With r²SCAN, we obtain for RbK3Pt2C4 (P63mc) a computed electronic band gap of 1.13 eV. Calculations on CaZn2N2 (P-3m1) with an optimally tuned hybrid with spin-orbit coupling yield a computed electronic band gap of 1.82 eV. When it is measured, the band gap is 1.9 eV (crystalline CaZn2N2, powder, 300 K, optical absorption). With PBE, we obtain for C49 titanium digermanide a computed electronic band gap of 0.00 eV. Experiment gives TiGe2 (Fddd) a band gap of 0 eV (metallic, no gap). Calculations on Ca3LaSb3 (R3c) with HSE06 yield a computed electronic band gap of 0.57 eV.